compound  space group  experimental value  theory  cell volume per atom [A^3/atom]
Pt<sub>9</sub>Li<sub>2</sub>Ag  P-3m1  -  PBEsol  14.5
RbSrSb  P4/nmm  -  PBEsol  44.3
Nb<sub>2</sub>Ta<sub>2</sub>VAl  C2/m  -  r2SCAN  17.1
NbMo<sub>3</sub>Al<sub>4</sub>  I4mm  -  SevenNet-l3i5 (machine-learned potential)  15.7
ZnInN  P4/nmm  -  GAM  15.9
CsCl-type ScZn  -  volume 18.80 Å³/atom (diffraction)  PBEsol  18.0
TaPt  Pmma  -  PBEsol  15.9
Cu<sub>4</sub>CaCdSi<sub>2</sub>Te<sub>8</sub>  Amm2  -  PBEsol  28.1
CdGa4P4Se  Cm  -  PBEsol  21.4
Ir3S8  R-3  -  PET-MAD-S 1.6 (machine-learned potential)  16.8
CoPtIr<sub>2</sub>Ge<sub>2</sub>Si<sub>6</sub>  Pm  -  SOGGA  15.0
Sc<sub>6</sub>Sb<sub>5</sub>Se  C2/m  -  r2SCAN  24.6
Ba<sub>2</sub>SrLaRuZnO<sub>8</sub>  Amm2  -  HSE06  14.7
PdCuO<sub>2</sub>  R-3m  -  CHGNet 0.3.0 (machine-learned potential)  11.6
BaGaGeH  P3m1  -  PBEsol  20.4
Hg<sub>2</sub>Mg<sub>3</sub>ZnSSe<sub>5</sub>  Cm  -  PBEsol  25.8
HfZrNbS<sub>6</sub>  P312  -  rVV10  21.7
Ru<sub>4</sub>CoAl<sub>5</sub>  P4/mmm  -  PET-OMat-S (machine-learned potential)  13.2
MgTi<sub>5</sub>N<sub>6</sub>  C2/m  -  SevenNet-0 (machine-learned potential)  9.7
Mg<sub>5</sub>S<sub>3</sub>TeSe  Imm2  -  PBEsol  19.6
RbLi2BiCl6  R-3  -  r2SCAN  30.2
Ta<sub>5</sub>MoC<sub>5</sub>  P1  -  PBEsol  11.7
Ba<sub>2</sub>Ga<sub>3</sub>Ge  P6/mmm  -  WC  27.6
Pb<sub>4</sub>SnS<sub>5</sub>  R-3m  -  PET-OMat-S (machine-learned potential)  26.6
BiSO<sub>3</sub>F  P2<sub>1</sub>/m  -  PBEsol  17.4
CuAgIn<sub>2</sub>Sb<sub>2</sub>S<sub>8</sub>  Imm2  -  r2SCAN  22.3
CuSnF<sub>6</sub>  P-1  volume 13.44 Å³/atom (diffraction)  SevenNet-l3i5 (machine-learned potential)  14.4
Sc<sub>2</sub>Cu<sub>2</sub>In  P4/mbm  -  r2SCAN+D3(BJ)+SOC  17.5
HfS2  R-3m  -  LDA  21.5
SrPd<sub>5</sub>Bi<sub>2</sub>  Immm  -  r2SCAN  21.4
RbCl<sub>2</sub>  P-1  -  PET-MAD-S 1.6 (machine-learned potential)  35.9
Sc<sub>2</sub>Zr<sub>3</sub>Co<sub>2</sub>  P-1  -  PET-OMat-S (machine-learned potential)  19.6